First-principles data

- BaSrBi₂S₅ (barium strontium bismuth sulfide) (Cm): r2SCAN meta-GGA low-frequency dielectric constant 52
- K₂Ba₂AsP (P4̄m2): r²SCAN+D3(BJ) low-frequency dielectric constant 10
- rock-salt InSe, +2.25% biaxial strain in the (001) plane: DFT (PBEsol) DOS near EF (about ±0.2 eV) 0.471 states/eV per atom, avg. Fermi velocity vF 8.491 10⁵ m/s
- Ba₂Rh₂Zn intermetallic (R3̄m), -2.4% biaxial strain in the (0001) plane: HSE06 hybrid DFT calculated VBM–CBM gap 0.0 eV
- MgNiO₂ (magnesium nickel oxide) (P4/mmm): DFT (PBEsol) (remark: doubtful) heat of formation -1.7 eV per atom
- Mg₄Sn₃GeAs₈ (P1): DFT (PBEsol) shear sound speed (polycrystalline) 2.221 km s⁻¹, Debye temperature from elastic constants 247.4 K
- TiSi (P21/m): PET-MAD-S 1.6 (machine-learned potential) volume 15 Å³/atom
- KInCl3 (R3), -0.5% biaxial strain in the (0001) plane: GLLB-SC calculated VBM–CBM gap 3.5 eV
- cubic HgTe (F4̄3m), +2% uniaxial strain along [111]: PET-OMAD-S+D3(BJ) (machine-learned potential) E_strain 1.927 meV atom⁻¹, σ_uniaxial (tensile > 0) 0.944 GPa
- MgIn₃O (magnesium indium oxide) (Pm3̄m): N12 (remark: without LO-TO splitting) highest phonon wavenumber at q = 0 (without LO–TO splitting) 163 cm⁻¹
- BaPt₂Zn₂ intermetallic (I4/mmm): r2SCAN meta-GGA ρλ along the c-axis 21.19 10⁻¹⁶ Ω m²
- SnHgS₂ (tin mercury sulfide) (P3m1): HSE06 hybrid DFT (remark: doubtful: it relaxed to a cell whose proportions differ from the given one's by over 8%) heat of formation -0.3 eV per atom
- MnOsAl intermetallic (P4/nmm), +2% uniaxial strain along [100]: PET-OMat-S (machine-learned potential) (remark: without LO-TO splitting) highest phonon wavenumber at q = 0 (without LO–TO splitting) 362 cm⁻¹
- alpha′-Ag₃In, +5.4% shear strain between [110] and [001]: WC DOS near EF (about ±0.2 eV) 0.296 states/eV per atom, avg. Fermi velocity vF 12.07 10⁵ m/s, σ_shear 1.867 GPa
- Mg₃ZnSe₃Te (Pm), on the lattice of Cd3ZnSe3Te: PET-OMat-S (machine-learned potential) lowest Γ-point phonon frequency excluding acoustic modes (imaginary reported as negative) 51.02 cm⁻¹
- NaTlSe₂ (sodium thallium selenide) (P6̄m2): ωB97X volume 32 Å³/atom
- Ba₃Zr₂SnO₉ (barium zirconium tin oxide) (P3̄m1): DFT (PBEsol) directionally averaged long-wavelength refractive index 2.184, refractive index difference ne − no -0.003
- V2AlC (R-3m): HSE06 hybrid DFT (remark: doubtful: it includes the strain energy of another functional's geometry) heat of formation -0.5 eV per atom; vs expt.: V2AlC (P63/mmc): formation enthalpy = -188 kJ/mol (give or take 0.037, at 298 K, from a reaction's equilibrium temperature)
- CdHgSe₂ (cadmium mercury selenide) (Cm), +0.75% biaxial strain in the (001) plane: Stillinger-Weber (force field) volume 28 Å³/atom
- HgZn₃S₂Se₂ (Pm), +3% uniaxial strain along [100]: HSE06 hybrid DFT maximum first-shell bond length around zinc 2.548 Å, average Poisson strain -0.733 %
- YSI (Pmmn): PET-OMAD-S+D3(BJ) (machine-learned potential) (remark: doubtful: it relaxed to a cell whose proportions differ from the given one's by over 8%) heat of formation -2.1 eV per atom
- Pt₂CuAl intermetallic (P4/mmm): DFT (PBEsol) DOS near EF (about ±0.2 eV) 0.186 states/eV per atom, avg. Fermi velocity vF 5.740 10⁵ m/s, Drude ħω_p (rms average over x, y and z) 4.097 eV, basal-plane Drude plasma energy ħω_p 3.647 eV, ħω_p,c 4.873 eV, ρ0λ averaged over transport directions 21.10 10⁻¹⁶ Ω m²
- Cs₄Br₃I (Cmmm): PET-MAD-S 1.6 (machine-learned potential) lowest Γ-point phonon frequency excluding acoustic modes (imaginary reported as negative) 21.30 cm⁻¹
- Sc2ZrN (Immm): r2SCAN meta-GGA DOS near EF (about ±0.2 eV) 0.821 states/eV per atom, avg. Fermi velocity vF 2.865 10⁵ m/s